Simulation summary

CaMg2Bi2 (P-3m1), temperature: 300, grain: 20; Boltzmann equation in PBEsol; average lattice thermal conductivity at 300 K from the Boltzmann transport equation (PBEsol): 3.93 W/mK; phonon thermal conductivity κph in the direction where it is lowest, from the Boltzmann equation with the PBEsol functional at 300 K: 3.82 W/mK; lattice thermal conductivity anisotropy κ_max/κ_min at 300 K (PBEsol, BTE): 1.08; phonon ⟨Γ/ω⟩ at 300 K (PBEsol, BTE): 1.72 %; fraction of lattice thermal conductivity due to wave-like tunneling at 300 K from the Boltzmann transport equation with PBEsol: 1.52 %; directionally averaged κL at 300 K for 20 nm grains from the PBEsol phonon BTE: 1.46 W/mK [experimental value: thermal conductivity 2.91 W/(m K) (polycrystal, 295 K, less the electrons' part, measured total less Wiedemann-Franz electronic part)]
ZnIn2Te4 (I-4), temperature: 300; Boltzmann equation in PBEsol; average lattice thermal conductivity at 300 K from the Boltzmann transport equation (PBEsol): 2.69 W/mK; phonon thermal conductivity κph in the direction where it is lowest, from the Boltzmann equation with the PBEsol functional at 300 K: 2.51 W/mK; lattice thermal conductivity anisotropy κ_max/κ_min at 300 K (PBEsol, BTE): 1.11; phonon ⟨Γ/ω⟩ at 300 K (PBEsol, BTE): 1.20 %; fraction of lattice thermal conductivity due to wave-like tunneling at 300 K from the Boltzmann transport equation with PBEsol: 2.00 % [experimental value: thermal conductivity 2.1 W/(m K) (300 K)]
Sn5Te6 (C2/m), temperature: 300; Boltzmann equation in PBEsol (remark: without scattering by electrons; metallic, and in good metals electrons carry most of the heat; the lattice part leaves out scattering by electrons, so may be too high); average lattice thermal conductivity at 300 K from the Boltzmann transport equation (PBEsol): 1.49 W/mK; phonon thermal conductivity κph in the direction where it is lowest, from the Boltzmann equation with the PBEsol functional at 300 K: 1.09 W/mK; lattice thermal conductivity anisotropy κ_max/κ_min at 300 K (PBEsol, BTE): 1.93
LaCrTeO6 (P-31c), temperature: 300; Boltzmann equation in PBEsol (remark: without scattering by spins); average lattice thermal conductivity at 300 K from the Boltzmann transport equation (PBEsol): 6.56 W/mK; phonon thermal conductivity κph in the direction where it is lowest, from the Boltzmann equation with the PBEsol functional at 300 K: 5.35 W/mK; lattice thermal conductivity anisotropy κ_max/κ_min at 300 K (PBEsol, BTE): 1.34
ilmenite-type ZnSnO3, temperature: 300; Boltzmann equation in PBEsol; average lattice thermal conductivity at 300 K from the Boltzmann transport equation (PBEsol): 6.17 W/mK; phonon thermal conductivity κph in the direction where it is lowest, from the Boltzmann equation with the PBEsol functional at 300 K: 5.28 W/mK; lattice thermal conductivity anisotropy κ_max/κ_min at 300 K (PBEsol, BTE): 1.25; phonon ⟨Γ/ω⟩ at 300 K (PBEsol, BTE): 2.50 %; fraction of lattice thermal conductivity due to wave-like tunneling at 300 K from the Boltzmann transport equation with PBEsol: 5.00 %
ordered ZnTe0.75Se0.25 (P-43m), temperature: 300; Boltzmann equation in PBEsol; average lattice thermal conductivity at 300 K from the Boltzmann transport equation (PBEsol): 12.92 W/mK; phonon thermal conductivity κph in the direction where it is lowest, from the Boltzmann equation with the PBEsol functional at 300 K: 12.92 W/mK; lattice thermal conductivity anisotropy κ_max/κ_min at 300 K (PBEsol, BTE): 1.00; phonon ⟨Γ/ω⟩ at 300 K (PBEsol, BTE): 1.12 %; fraction of lattice thermal conductivity due to wave-like tunneling at 300 K from the Boltzmann transport equation with PBEsol: 1.79 %
AgScSe2 (P-3m1), temperature: 300; Boltzmann equation in PBEsol; average lattice thermal conductivity at 300 K from the Boltzmann transport equation (PBEsol): 1.18 W/mK; phonon thermal conductivity κph in the direction where it is lowest, from the Boltzmann equation with the PBEsol functional at 300 K: 0.88 W/mK; lattice thermal conductivity anisotropy κ_max/κ_min at 300 K (PBEsol, BTE): 1.52; phonon ⟨Γ/ω⟩ at 300 K (PBEsol, BTE): 7.06 %; fraction of lattice thermal conductivity due to wave-like tunneling at 300 K from the Boltzmann transport equation with PBEsol: 15.75 %
Ca3SnTe4 (P4/mmm), temperature: 300; Boltzmann equation in PBEsol; average lattice thermal conductivity at 300 K from the Boltzmann transport equation (PBEsol): 4.99 W/mK; phonon thermal conductivity κph in the direction where it is lowest, from the Boltzmann equation with the PBEsol functional at 300 K: 3.47 W/mK; lattice thermal conductivity anisotropy κ_max/κ_min at 300 K (PBEsol, BTE): 1.66; phonon ⟨Γ/ω⟩ at 300 K (PBEsol, BTE): 1.98 %; fraction of lattice thermal conductivity due to wave-like tunneling at 300 K from the Boltzmann transport equation with PBEsol: 2.60 %
scheelite-type LuVO4 (I41/a), temperature: 300, grain: 20; Boltzmann equation in PBEsol; average lattice thermal conductivity at 300 K from the Boltzmann transport equation (PBEsol): 5.57 W/mK; phonon thermal conductivity κph in the direction where it is lowest, from the Boltzmann equation with the PBEsol functional at 300 K: 4.93 W/mK; lattice thermal conductivity anisotropy κ_max/κ_min at 300 K (PBEsol, BTE): 1.19; phonon ⟨Γ/ω⟩ at 300 K (PBEsol, BTE): 2.05 %; fraction of lattice thermal conductivity due to wave-like tunneling at 300 K from the Boltzmann transport equation with PBEsol: 6.76 %; directionally averaged κL at 300 K for 20 nm grains from the PBEsol phonon BTE: 2.71 W/mK [experimental value: LuVO4 (I41/amd): thermal conductivity 7.5 W/(m K) (single crystal, along a, undoped, approximate literature average)]
Sr3P14 (P2_1/c), temperature: 300; Boltzmann equation in PBEsol; average lattice thermal conductivity at 300 K from the Boltzmann transport equation (PBEsol): 0.83 W/mK; phonon thermal conductivity κph in the direction where it is lowest, from the Boltzmann equation with the PBEsol functional at 300 K: 0.66 W/mK; lattice thermal conductivity anisotropy κ_max/κ_min at 300 K (PBEsol, BTE): 1.67; phonon ⟨Γ/ω⟩ at 300 K (PBEsol, BTE): 2.68 %; fraction of lattice thermal conductivity due to wave-like tunneling at 300 K from the Boltzmann transport equation with PBEsol: 20.87 %
HgZn2Te3 (Cc), temperature: 300; Boltzmann equation in PBEsol; average lattice thermal conductivity at 300 K from the Boltzmann transport equation (PBEsol): 2.24 W/mK; phonon thermal conductivity κph in the direction where it is lowest, from the Boltzmann equation with the PBEsol functional at 300 K: 1.96 W/mK; lattice thermal conductivity anisotropy κ_max/κ_min at 300 K (PBEsol, BTE): 1.24; phonon ⟨Γ/ω⟩ at 300 K (PBEsol, BTE): 2.07 %; fraction of lattice thermal conductivity due to wave-like tunneling at 300 K from the Boltzmann transport equation with PBEsol: 4.25 %
Ca2GeO4 (Imma), temperature: 300; Boltzmann equation in PBEsol; average lattice thermal conductivity at 300 K from the Boltzmann transport equation (PBEsol): 6.77 W/mK; phonon thermal conductivity κph in the direction where it is lowest, from the Boltzmann equation with the PBEsol functional at 300 K: 6.06 W/mK; lattice thermal conductivity anisotropy κ_max/κ_min at 300 K (PBEsol, BTE): 1.35; phonon ⟨Γ/ω⟩ at 300 K (PBEsol, BTE): 1.72 %; fraction of lattice thermal conductivity due to wave-like tunneling at 300 K from the Boltzmann transport equation with PBEsol: 9.43 % [experimental value: Ca2GeO4 (cunyite, Pnma): thermal conductivity 0.03 W/(cm K) (298 K, Cr4+-doped laser crystal)]
ceria (CeO2) (Fm-3m), temperature: 300; Boltzmann equation in PBEsol; average lattice thermal conductivity at 300 K from the Boltzmann transport equation (PBEsol): 15.25 W/mK; phonon thermal conductivity κph in the direction where it is lowest, from the Boltzmann equation with the PBEsol functional at 300 K: 15.25 W/mK; lattice thermal conductivity anisotropy κ_max/κ_min at 300 K (PBEsol, BTE): 1.00; phonon ⟨Γ/ω⟩ at 300 K (PBEsol, BTE): 2.09 %; fraction of lattice thermal conductivity due to wave-like tunneling at 300 K from the Boltzmann transport equation with PBEsol: 3.12 % [experimental value: thermal conductivity 0.117 W/(cm K) (ceramic, 320.3 K, sintered, density 6.20 g/cm3)]
LaGaTe2 (P2_1/m), temperature: 300; Boltzmann equation in PBEsol; average lattice thermal conductivity at 300 K from the Boltzmann transport equation (PBEsol): 1.54 W/mK; phonon thermal conductivity κph in the direction where it is lowest, from the Boltzmann equation with the PBEsol functional at 300 K: 1.47 W/mK; lattice thermal conductivity anisotropy κ_max/κ_min at 300 K (PBEsol, BTE): 1.10; phonon ⟨Γ/ω⟩ at 300 K (PBEsol, BTE): 4.04 %; fraction of lattice thermal conductivity due to wave-like tunneling at 300 K from the Boltzmann transport equation with PBEsol: 8.67 %
Zn2PI (I-42d), temperature: 300; Boltzmann equation in PBEsol; average lattice thermal conductivity at 300 K from the Boltzmann transport equation (PBEsol): 1.69 W/mK; phonon thermal conductivity κph in the direction where it is lowest, from the Boltzmann equation with the PBEsol functional at 300 K: 1.63 W/mK; lattice thermal conductivity anisotropy κ_max/κ_min at 300 K (PBEsol, BTE): 1.11; phonon ⟨Γ/ω⟩ at 300 K (PBEsol, BTE): 3.17 %; fraction of lattice thermal conductivity due to wave-like tunneling at 300 K from the Boltzmann transport equation with PBEsol: 8.88 %
ordered Mg0.25Zn0.75Se (P-43m), temperature: 300; Boltzmann equation in PBEsol; average lattice thermal conductivity at 300 K from the Boltzmann transport equation (PBEsol): 11.79 W/mK; phonon thermal conductivity κph in the direction where it is lowest, from the Boltzmann equation with the PBEsol functional at 300 K: 11.79 W/mK; lattice thermal conductivity anisotropy κ_max/κ_min at 300 K (PBEsol, BTE): 1.00; phonon ⟨Γ/ω⟩ at 300 K (PBEsol, BTE): 1.00 %; fraction of lattice thermal conductivity due to wave-like tunneling at 300 K from the Boltzmann transport equation with PBEsol: 1.62 %